Simulation summary

| crystal | symmetry | case | expt. | theory | remark | result |
|---|---|---|---|---|---|---|
| rhombohedral Al1 As3 Ga3 Sb1 | #160 | - | - | PET-OMat-S+D3(BJ) (machine-learned potential) | - | K0 62 GPa |
| CaWO4 | I41/a | - | - | EV93 | - | median of the optical transition energies 8.480 eV |
| Mg3Nb2O8 | C2/m | - | - | DD-RSH-CAM | - | theoretical energy band gap 7.61 eV |
| AuCd-type MoPt | - | biaxially strained by +3% in the (001) plane | - | MEAM (force field) | - | total energy per atom referenced to zero strain 39.93 meV/atom; average in-plane stress (tensile positive) 14.33 GPa |
| orthorhombic C1 Ce1 P1 Ru2 | #63 | biaxially strained by +1.5% in the (001) plane | - | DFT-PBEsol | - | atomic volume 14.9 Å³/atom |
| tetragonal Cu1 Ga1 Ni2 | #123 | - | - | DFT-HSE06 | - | E_f -0.27 eV per atom |
| C4H4TlI3N2 | P-1 | - | - | PET-MAD-S 1.6+D3(BJ) (machine-learned potential) | without LO-TO splitting | highest phonon wavenumber at q = 0 (without LO–TO splitting) 3176 cm-1 |
| monoclinic As1 In1 Rb1 | #12 | - | - | TM | - | E_f -0.42 eV per atom |
| hexagonal C1 Cr5 Ge3 | #193 | uniaxial strain ε = -3.6% along [0001] | - | MVS | - | density of states N(E) averaged over approximately EF ± 0.4 eV 0.730 states/eV per atom; spin polarisation in the vicinity of the Fermi level 40.57 %; largest atomic spin magnetic moment 2.265 μB |
| monoclinic Ba1 Mg2 O7 Si2 | #15 | +4.5% biaxial strain parallel to (001), zero out-of-plane strain | - | DSH | - | theoretical energy band gap 8.22 eV |
| orthorhombic Al5 Co1 Cu2 Ni1 Ru1 | #38 | - | - | rMS-RPBEl | - | magnetization M 0.04 μB/atom |
| tetragonal Au1 Cd2 Ga1 S4 | #121 | - | - | DFT-HSE06 | - | theoretical energy band gap 1.45 eV |
| cubic Ca3 Co1 O1 | #221 | ↑↑↓ | - | DFT-HSE06 | - | magnetization M 0.02 μB/atom |
| orthorhombic hafnium germanate | #65 | - | - | rev-vdW-DF2 | - | Im(ñ) at 193 nm 1.516 |
| CdI2-type palladium ditelluride | - | biaxially strained by -3% in the (101̄0) plane | unstrained PdTe2 (P-3m1): volume = 23.90 Å³/atom (113 K, diffraction) | DFT-r2SCAN | - | atomic volume 24.2 Å³/atom |
| hexagonal Co7 Fe1 | #187 | - | - | SCAN+rVV10 | doubtful: it includes the strain energy of another functional's geometry | E_f 0.02 eV per atom |